At the PBEsol level, CoTiSr4O8 (space group #65) shows a ΔEf of -2.7 eV atom⁻¹.
According to HSE12s, Hg substituting for Al (3-fold site) in Ga2Al2N3P (space group R3m) (1 in 8) has a density of electronic states g(E) within roughly 0.4 eV on either side of the Fermi level of 0.041 states/eV per atom.
At the r2SCAN level, a neutral N interstitial in Y4AsTe3 (space group Cmmm) (32-atom cell, from the pure elements) shows a formation energy of -1.3 eV.
At the PBEsol level, AgCuNa4Cl6 (space group #65) (remark: doubtful: the cell and its end members may not have kept one structure) shows an E_mix (ref. Na2AgCl3 and Na2CuCl3, both I4/mmm) of -0.412 meV per atom.
According to r2SCAN, the (100) facet of PdEuGe3 (space group #107) (8.9 Å thick layer) (remark: doubtful) has a near-EF spin polarization of 55.58 %.
According to MACE-MPA-0 (machine-learned potential), Ag2GeO3 (space group Cmc21) (remark: without LO-TO splitting) has a highest-frequency Γ mode without LO–TO splitting of 706 cm^-1.
According to LDA, InMgCa (space group #129) (remark: doubtful) has a density of electronic states g(E) within roughly 0.2 eV on either side of the Fermi level of 0.459 states/eV per atom.
According to PBEsol, In2CaTe4 (space group #97) has a volume per atom of 33 Å^3/atom.
At the HSE06 level, Bi3Ir4SbSe4 (space group #146) shows an onset of the high-absorption region (α ≥ 10/μm) of 1.999 eV, a reflectivity at 589 nm of 45.87 %, a n(589 nm) of 5.094, an extinction coefficient at 589 nm of 0.712, a n(193 nm) of 2.006 and an extinction coefficient at 193 nm of 2.406.
At the PBEsol level, the (001) facet of CdCa2O3 (space group #71) (20.0 Å thick layer) shows an ionization potential (IP) of 3.5 eV.
According to r2SCAN+D3(BJ), a bismuth-for-platinum substitution (site 1 of 2) in Pt3VS8 (space group #164) (1 out of 9) has a lattice parameter a of 3.518 angstrom, a length of lattice vector c of 21.39 angstrom, a mean distance between the dopant and its 6 nearest neighbours of 2.643 angstrom and a relative change in mean atomic volume of 3.819 %.
According to AM05, a neutral La vacancy in LaAlGeO5 (space group C2/c) (32-atom cell, from the pure elements) (remark: doubtful: it includes the strain energy of another functional's geometry) has a formation energy of 13.2 eV.
Experiment gives bulk PtNbGe (Pnma) a band gap of 0 eV (metallic, no gap). At the r2SCAN level, the (11-20) facet of PtNbGe (space group #187) (12.9 Å thick layer) shows a calculated band gap of 0.0 eV.
According to rev-vdW-DF2, MoWSTe3 (space group #11) has a ΔEf of -0.3 eV atom⁻¹.
According to LDA, the (010) facet of MoSi3C4 (space group #8) (7.7 Å thick layer) has a work function of 4.9 eV.
According to PBEsol, a neutral nitrogen vacancy defect (next to 2 Ca, 3 Y and 1 Zr) in Zr2Y3CaN6 (space group #12) (36-site supercell) has a density of electronic states g(E) within roughly 0.4 eV on either side of the Fermi level of 0.225 states/eV per atom.
At the rev-vdW-DF2 level, neutral nitrogen in an interstitial position in Rh3Ir3Mo2 (space group #187) (24-atom cell, μi = μi(pure element)) (remark: doubtful: it includes the strain energy of another functional's geometry) shows a formation energy of 2.3 eV.
According to r2SCAN, Ti8C3N4 (space group #12) has a density of electronic states g(E) within roughly 0.4 eV on either side of the Fermi level of 0.327 states/eV per atom.
According to HISS, the (010) facet of ZnWO4 (zinc tungstate) (space group #14) (7.0 Å thick layer) has a calculated minimum direct band gap of 4.336 eV.
According to PBEsol+DMFT, the (110) facet of Zn2AuTi (space group #216) (4.4 Å thick layer) has a max. long-lived d moment (PM state) of 0.599 μB, a largest instantaneous d-electron local moment of 1.841 μB and a quasiparticle mass renormalisation of 1.436.
At the r2SCAN+D3(BJ)-ATM level, GaLuB2O5N (space group #1) (large pair separation) (remark: doubtful: it includes the strain energy of another functional's geometry) shows a pair association energy (negative favors association) of -0.017 eV.
According to PBEsol+DMFT, neutral hydrogen in an interstitial position in MnTlSbI6 (space group #149) (27-site supercell) has a max. long-lived d moment (PM state) of 4.864 μB and a largest instantaneous d-electron local moment of 4.877 μB.
According to r2SCAN+rVV10, a 2D sheet of HfTl2Se3 (space group #11) (1L) has an electron affinity (EA) of 3.2 eV.
According to PET-OMat-S (machine-learned potential), Se substituting for P (site 1 of 3) in In6N2P3As (space group P3m1) (1 in 9) has a substitution energy of -0.6 eV.
At the revPBE0 level, a neutral selenium vacancy defect (4-fold site) in Cu3KSe2 (space group #12) (36-site supercell) shows a calculated largest spacing between adjacent energy levels near the Fermi level of 2.238 eV and a calculated energy gap between occupied and unoccupied states of 2.238 eV.
Experiment gives Sr2CaWO6 (P21/c) a = 5.77, b = 5.854 Å (powder X-ray diffraction, on the paper's own axes). At the HSE06 level, Sr2CaWO6 (space group P21/c) shows a lattice parameter a of 5.752 angstrom, a lattice constant b of 5.878 angstrom and a length of lattice vector c of 9.992 angstrom.
At the rev-vdW-DF2 level, Sb4Se3 (space group #166) shows a ΔEf of -0.2 eV atom⁻¹.
According to HSE06, Mg2Cu4SiGeSe4S4 (space group #38) has a volume per atom of 21 Å^3/atom.
At the HSE06+D3 level, a 2D sheet of ZrSSe (space group #10) (4-layer slab) shows an average nearest-neighbor distance of 2.597 angstrom, a distance between the outermost atomic planes of 21.55 angstrom and an average interlayer distance d of 6.112 angstrom.
According to r2SCAN, a gold-for-zinc substitution in chalcopyrite zinc tin arsenide (1 out of 8) has a lattice parameter a of 5.857 angstrom, a length of lattice vector c of 11.86 angstrom, a mean distance between the dopant and its 4 nearest neighbours of 2.517 angstrom and a relative change in mean atomic volume of 0.536 %.
According to PBEsol, a neutral Sb vacancy (4-fold site) in Ca2Pd4InSb3 (space group P-4m2) (30-atom cell, from the pure elements) (remark: doubtful) has a formation energy of 2.1 eV.
According to EV93, the (11-20) surface of WCoNi2Si5 (space group P3m1) (3.7 Å film) has a density of electronic states g(E) within roughly 0.2 eV on either side of the Fermi level of 0.623 states/eV per atom.